Computed values

Within MACE-MPA-0 (machine-learned potential), intermetallic HfFe (space group P-6m2) is found to have a cell volume per atom of 17 A^3/atom.
Within PBE, PbHfO2S (space group P4/mmm) (at a pressure of 3 GPa) is found to have a cell volume per atom of 17 A^3/atom.
Within PBEsol, ordered In0.75Al0.25 (space group P4/mmm) is found to have a cell volume per atom of 23 A^3/atom.
tungsten molybdenum nitride (W2MoN3) (space group P-6m2) was studied in PET-MAD-S 1.6 (machine-learned potential), where its cell volume per atom equals 10 A^3/atom.
Within PBEsol, titanium vanadium nitride (TiVN2) (space group Pmm2) (under biaxial strain of +1% in the (010) plane) is found to have a cell volume per atom of 9 A^3/atom.
platinum palladium nickel silicide (PtPd2Ni3Si3) (space group Amm2) (under biaxial strain of +0.8% in the (010) plane) was studied in PBE, where its cell volume per atom equals 13 A^3/atom.
Within SevenNet-l3i5 (machine-learned potential), calcium zirconium titanium oxide (Ca2ZrTiO6) (space group Fm-3m) is found to have a cell volume per atom of 13 A^3/atom.
SrNbO3 (space group P4/mbm) was studied in SevenNet-l3i5 (machine-learned potential), where its cell volume per atom equals 14 A^3/atom. Experiment gives SrNbO3 (Pnma) a volume of 13.07 Å³/atom (diffraction).
Within MEAM (force field), intermetallic Ti2Ni (space group Fd-3m) ([001] axis strained uniaxially by +2.4%) is found to have a cell volume per atom of 15 A^3/atom. As measured, unstrained Ti2Ni (Fd-3m) has a volume of 15.11 Å³/atom (diffraction).
Mo4SeTe7 (space group Pm) was studied in rev-vdW-DF2, where its cell volume per atom equals 25 A^3/atom.
Within PBE, ruthenium cobalt nickel silicide (RuCo2NiSi8) (space group R3m) (under biaxial strain of -2% in the (10-10) plane) is found to have a cell volume per atom of 13 A^3/atom.
HfZr2TiS8 (space group P-4m2) was studied in SevenNet-0 (machine-learned potential), where its cell volume per atom equals 20 A^3/atom.
TiSiC2 (space group P6_3mc) (at a pressure of 12 GPa) was studied in PBEsol, where its cell volume per atom equals 11 A^3/atom.
intermetallic Au2Na (space group Fd-3m) ([110] axis strained uniaxially by +0.75%) was studied in PBEsol, where its cell volume per atom equals 20 A^3/atom. Experimentally, unstrained Au2Na (Fd-3m) has a volume of 20.16 Å³/atom (diffraction).
intermetallic CoCuAl3 (space group P3m1) (under biaxial strain of -1% in the (11-20) plane) was studied in PBEsol, where its cell volume per atom equals 14 A^3/atom.
h-BN (space group P6_3/mmc) (under biaxial strain of +3% in the (0001) plane) was studied in rev-vdW-DF2, where its cell volume per atom equals 10 A^3/atom. In experiments on unstrained BN (P63/mmc), the volume is 9.04 Å³/atom (diffraction).
Within PET-MAD-S 1.6+D3(BJ) (machine-learned potential), ordered In0.5Ga0.5S (space group R3m) is found to have a cell volume per atom of 24 A^3/atom.
zinc-blende GaSb was studied in r2SCAN, where its cell volume per atom equals 29 A^3/atom.
Within LDA, intermetallic PbSn (space group R-3m) is found to have a cell volume per atom of 28 A^3/atom.
Within PBEsol, intermetallic CaIn2 (space group P6_3/mmc) (under biaxial strain of +1.5% in the (10-10) plane) is found to have a cell volume per atom of 27 A^3/atom.
Within Stillinger-Weber (force field), zinc-blende ZnSe (under biaxial strain of +3.6% in the (001) plane) is found to have a cell volume per atom of 24 A^3/atom. In the lab, unstrained ZnSe (F-43m) shows a volume of 22.76 Å³/atom (diffraction).
ordered Sn0.5Si0.5O2 (space group C2) (under biaxial strain of -3% in the (100) plane) was studied in PBE, where its cell volume per atom equals 18 A^3/atom.
2H-WS2 (space group P63/mmc) was studied in rVV10, where its cell volume per atom equals 19 A^3/atom. As measured, it has a volume of 17.68 Å³/atom (diffraction).
Ni4GeSn (space group P-6m2) (at 7.5 GPa) was studied in PET-MAD-S 1.6 (machine-learned potential), where its cell volume per atom equals 12 A^3/atom.